DFT results

With GGA-PBEsol, we obtain for Li4In2SbAs [P4/mmm, No. 123] (superlattice with 1/1 periodicity) a mean atomic volume of 18.6 A^3/atom.

With DFT-LDA, we obtain for Cd3HgSeSTe2 [P3m1] (1 + 1 superlattice) a bulk modulus B of 51 GPa.

With DFT-LDA, we obtain for Ti2Ni2SiGe [R3m, No. 160] (superlattice with 1/1 periodicity) a mean atomic volume of 13.9 A^3/atom.

With SevenNet-0+D3(BJ) (machine-learned potential), we obtain for LiCuTa2O6 [R-3, No. 148] (superlattice with 2/2 periodicity) a mean atomic volume of 10.9 A^3/atom.

With DFT-LDA, we obtain for HfMoCN [P-3m1, No. 164] (superlattice with 4/4 periodicity) (remark: doubtful: it includes the strain energy of another functional's geometry) a ΔHf of -0.66 eV/atom.

With r²SCAN, we obtain for CoPdSbAs [Pmm2, No. 25] a lattice parameter a of 3.771 angstrom, a unit-cell edge length b of 5.366 angstrom, a lattice constant c of 6.722 angstrom, a volumetric mass density of 8.841 g cm⁻³, an average nearest-neighbor distance ⟨dNN⟩ of 2.493 angstrom and an avg. distance from Sb to its 6 NNs of 2.621 angstrom.

With SevenNet-0 (machine-learned potential), we obtain for YInAlN3 [P3m1, No. 156] a bulk modulus B of 181 GPa.

With MACE-MPA-0 (machine-learned potential), we obtain for hexagonal LaBr3 [P63/m] a ΔHf of -2.21 eV/atom. Experiment gives it a formation enthalpy of -907.3 kJ/mol, or -2.351 eV/atom (powder, 298.15 K, solution calorimetry in HCl).

Calculations on Cd4S2TeSe [P-4m2, No. 115] (superlattice with 1/1 periodicity) with GGA-PBEsol yield a ΔHf of -0.52 eV/atom.

Calculations on MgGeP2 (magnesium germanium phosphide) [I-42d, No. 122] with GGA-PBEsol yield a ΔHf of -0.30 eV/atom.

Calculations on a sheet of C (carbon) (bilayer, 0° twist, C at the hollow site) with DFT-LDA (remark: doubtful) yield an electron work function of 4.51 eV.

With RPBE, we obtain for In2Al2SbAsP2 [Pmm2, No. 25] (superlattice with 2/2 periodicity) a computed energy band gap of 0.45 eV.

With PET-MAD-S 1.6+D3(BJ) (machine-learned potential), we obtain for Sc4AlGaN6 [Pmmn, No. 59] (superlattice with 2/2 periodicity) a ΔHf of -1.78 eV/atom.

With GGA-PBE, we obtain for NiAuMgZn [P4/mmm, No. 123] (superlattice with 1/1 periodicity) a volumetric mass density of 9.453 g cm⁻³, an average nearest-neighbor distance ⟨dNN⟩ of 2.644 angstrom, a lattice parameter a of 4.154 angstrom, a lattice constant c of 7.032 angstrom, an avg. distance from Zn to its 12 NNs of 2.735 angstrom and an avg. distance from Mg to its 12 NNs of 2.856 angstrom.

Calculations on a sheet of WSeTe (two layers, turned 180°, Se over a hollow) with vdW-DF-cx (remark: doubtful) yield an ionization energy of 4.18 eV.

Calculations on NbWSeSTe2 [P3m1, No. 156] (superlattice with 1/1 periodicity) with r2SCAN+rVV10 (remark: doubtful) yield a DOS near EF (about ±0.4 eV) of 0.435 states/eV per atom.

Calculations on Sn2Pb2SSe3 [Pm, No. 6] (superlattice with 4/4 periodicity) with rev-vdW-DF2 yield a mean atomic volume of 27.9 A^3/atom.

Calculations on AgIr [P4/nmm, No. 129] (superlattice with 2/2 periodicity) with GGA-PBE yield a volumetric mass density of 15.50 g cm⁻³, an average nearest-neighbor distance ⟨dNN⟩ of 2.710 angstrom, a lattice parameter a of 2.787 angstrom, a lattice constant c of 8.282 angstrom, an avg. distance from Ir to its 12 NNs of 2.781 angstrom and an avg. distance from Ag to its 12 NNs of 2.892 angstrom.

Calculations on 2H-germanium with PBE0 yield a computed energy band gap of 0.91 eV.

Calculations on Ti2TaNbCu2Ru2 [Pmm2, No. 25] (superlattice with 2/2 periodicity) with GGA-PBEsol yield a ΔHf of -0.23 eV/atom.

Calculations on NiV2 [Fm-3m, No. 225] with GGA-PBEsol yield a mean atomic volume of 13.9 A^3/atom.

With PET-OMAD-S (machine-learned potential), we obtain for TaNbSi2C4 [P3m1, No. 156] (superlattice with 1/1 periodicity) a G_VRH of 84.35 GPa, an aggregate Young's modulus Y (VRH) of 221.3 GPa and a highest zone-center phonon frequency of the computed cell of 726.1 cm^-1.

Calculations on SnPtSSeTe2 [P3m1, No. 156] (superlattice with 1/1 periodicity) with r²SCAN (remark: doubtful: it includes the strain energy of another functional's geometry) yield a ΔHf of -0.28 eV/atom.

With DFT-LDA, we obtain for a sheet of TaS2 (tantalum disulfide) (two monolayers stacked with a 180° twist, sulfur above sulfur) a DOS near EF (about ±0.2 eV) of 0.534 states/eV per atom.

Calculations on a sheet of Al2TeSe (2L, θ = 180°, Se-over-hollow registry) with DFT-LDA (remark: doubtful) yield an ionization energy of 5.09 eV.

Calculations on Pb2Sn2TeSSe2 [P4/mmm] (1 + 1 superlattice) with r²SCAN yield a volumetric mass density of 6.923 g cm⁻³, an average nearest-neighbor distance ⟨dNN⟩ of 2.995 angstrom, a lattice parameter a of 4.348 angstrom, a lattice constant c of 12.30 angstrom, an avg. distance from S to its 6 NNs of 3.019 angstrom and an avg. distance from Te to its 6 NNs of 3.130 angstrom.

With GGA-PBE, we obtain for MgTlH3 [Pm-3m, No. 221] a directional harmonic mean hole mass ⟨1/mh*⟩⁻¹ of 0.411 m₀.

With GGA-PBEsol, we obtain for Co2NiPtSi4 [Pmm2, No. 25] (superlattice with 1/1 periodicity) a mean atomic volume of 11.9 A^3/atom.

Calculations on TiNbRu4Al2 [P4/mmm] (1 + 1 superlattice) with r²SCAN (remark: doubtful: it includes the strain energy of another functional's geometry) yield a ΔHf of -0.74 eV/atom.

With r²SCAN, we obtain for a sheet of In2TeSe (two layers, turned 180°, Se over In) a computed minimum vertical band gap of 1.292 eV.

Calculations on rock salt magnesium selenide [Fm-3m, No. 225] with SevenNet-l3i5 (machine-learned potential) yield a mean atomic volume of 20.9 A^3/atom.

Calculations on La6LuSc [Pmm2, No. 25] (superlattice with 1/1 periodicity) with MACE-MPA-0 (machine-learned potential) yield a G_VRH of 12.95 GPa, an aggregate Young's modulus Y (VRH) of 34.27 GPa, a VRH Poisson's ratio of 0.323, a longitudinal sound velocity vl (polycrystalline) of 2.796 km/s, an isotropic aggregate VS of 1.429 km/s and an elastic-constant Debye temperature TD of 146.5 K.